DFT results

Calculations on trigonal GeSi3Sn2 (space group P3m1, no. 156) with DFT (PBE) yield a volume per atom of 26 A^3/atom. Calculations on AgAl4 (space group I4/mmm) with DFT (LDA) yield an electronic density of states near the Fermi level (within about 0.2 eV) of 0.329 states/eV per atom. Calculations on tetragonal barium tin niobium oxide (BaSnNb2O6) (space group P4/mmm, no. 123) (at p = 10 GPa) with TPSS yield a theoretical bandgap energy of 0.0 eV. With DFT (r2SCAN), we obtain for V2S5 (space group Cmmm) (remark: doubtful: it includes the strain energy of another functional's geometry) an E_f of -0.5 eV atom⁻¹. With DFT (PBEsol), we obtain for La2Au2GeIn (space group P3m1) (+1% uniaxial strain along [1-100]) a volume per atom of 24 A^3/atom. Calculations on monoclinic ordered PtRuGe0.5Si1.5 (space group Pm, no. 6) with DFT (PBE) yield an E_f of -0.6 eV atom⁻¹. With PBE+U, we obtain for Mn8AgO13 (space group R-3) a volume per atom of 11 A^3/atom. With DFT (PBEsol), we obtain for monoclinic ordered Ba0.5Ca0.5HfO3 (space group Pm, no. 6) a volume per atom of 14 A^3/atom. With DFT (PBE), we obtain for a freestanding sheet of InSbSeTe2 (remark: doubtful) an ionization energy of 5.4 eV. Calculations on a sheet of NbSeTe with DFT (PBE) yield an electronic density of states near the Fermi level (within about 0.2 eV) of 0.694 states/eV per atom. With PET-MAD-S 1.6 (machine-learned potential), we obtain for rhombohedral Al5As2NP2 (space group R3m, no. 160) a minimum optical phonon frequency ω_min at the Γ point (imaginary modes negative) of 63.19 cm⁻¹. With rev-vdW-DF2, we obtain for rhombohedral tin zinc oxide (Sn3ZnO4) (space group R3m, no. 160) (at p = 2 GPa) a volume per atom of 16 A^3/atom. With SevenNet-0 (machine-learned potential), we obtain for orthorhombic ordered PtSi0.5Ge0.5 (space group Pmc21, no. 26) a volume per atom of 16 A^3/atom. Calculations on tetragonal copper zinc carbide (CuZn7C2) (space group P4/mmm, no. 123) (cell parameters taken from CuMn7C2) with DFT (LDA) yield a mean NN distance of 1.996 Å and a first-shell ⟨d⟩ at the Zn site of 2.388 Å. Calculations on rhombohedral Ti-Mo-Co compound Ti2Mo4Co7 (space group R3m, no. 160) with DFT (PBEsol) yield an E_f of -0.2 eV atom⁻¹. Calculations on orthorhombic magnesium cadmium tungsten telluride (Mg2CdWTe6) (space group Imm2, no. 44) with DFT (PBEsol) (remark: doubtful) yield an electronic density of states near the Fermi level (within about 0.2 eV) of 0.207 states/eV per atom. With PBE+D3(BJ), we obtain for rhombohedral As2Cl12Cs4Mg (space group R-3m, no. 166) ((10-10) plane strained biaxially by -0.5%) (remark: doubtful) a conduction-band effective mass of 0.54 m₀. Calculations on orthorhombic AsB2In2P3 (space group Pmm2, no. 25) with WC yield an E_f of 0.1 eV atom⁻¹. With DFT (PBEsol), we obtain for θ-tantalum(III) nitride a volume per atom of 11 A^3/atom. In experiments on TaN (P-6m2), the volume is 10.78 Å³/atom (diffraction). Calculations on PdCuAuSn (space group Pmm2) (on the lattice of PdCuNiSn) with DFT (PBEsol) yield an electronic density of states near the Fermi level (within about 0.2 eV) of 0.324 states/eV per atom. With DFT (PBEsol), we obtain for tetragonal BeSO4 (anhydrous beryllium sulfate) (space group I-4, no. 82) (at p = 2 GPa) a theoretical bandgap energy of 7.0 eV. Calculations on cubic lithium iodide with hybrid DFT (HSE06) yield a theoretical bandgap energy of 5.1 eV. In experiments on LiI (Fm-3m), the band gap is 6.1 eV (rock salt, mostly low-temperature values). Calculations on rhombohedral titanium carbide (Ti4C3) (space group R3m, no. 160) (-1% strain applied along the [0001] axis) with DFT (PBEsol) yield an a of 3.067 Å, a lattice constant c of 28.93 Å, a density of 4.807 g/cm3, a mean NN distance of 2.081 Å, a minimum first-shell distance around C of 2.049 Å and a longest C bond length in the first coordination shell of 2.215 Å. Calculations on A15 AuNb3 (-2% strain applied along the [111] axis) with DFT (r2SCAN) yield a ΔE vs. the undeformed cell of 2.654 meV atom⁻¹ and a σ (uniaxial, tension positive) of -2.555 GPa.